When CaAgPtGe₂ (calcium silver platinum germanide) (space group I4̄m2) is calculated with r²SCAN, the V/N is 19.5 A^3/atom.
We ran vdW-DF3-opt2 on SiC (space group Cmmm) (at 8 GPa) and found that its V/N is 13.6 A^3/atom. Experimentally, SiC (R3m) at ambient pressure has a volume of 10.33 Å³/atom (diffraction).
We ran HISS+SOC on C1 F2 In2 (space group P3̄m1) and found that its V/N is 12.8 A^3/atom.
We ran r²SCAN on LiAg₂NbS₄ (lithium silver niobium sulfide) (space group P4̄2m) and found that its V/N is 27.5 A^3/atom.
When TiZr3O8 (space group I-42m) is calculated with r²SCAN, the V/N is 11.1 A^3/atom.
We ran PBEsol on BaMgPd2Ag2 (space group P-3m1) and found that its V/N is 22.1 A^3/atom.
We ran HSE06 on Pb2MnTeO6 (space group Fm-3m) (remark: not the ground state) and found that its V/N is 13.3 A^3/atom.
We ran GAM on Cd1 Hg3 Se2 Te2 (space group Cmm2) and found that its V/N is 35.8 A^3/atom.
When Be2 Bi3 Sb1 Si2 (space group C2) is calculated with PBEsol, the V/N is 26.1 A^3/atom.
We ran HSE06 on Co₃Ni intermetallic (space group Pm3̄m) (under an applied pressure of 6 GPa) and found that its V/N is 10.7 A^3/atom.
We ran LDA on 1T-HfSe2 (space group P-3m1) (-0.75% biaxial strain in the (0001) plane) and found that its V/N is 22.9 A^3/atom.
We ran PBEsol on Zr2N2Se (space group P63/mmc) (-0.5% biaxial strain in the (0001) plane) and found that its V/N is 14.9 A^3/atom.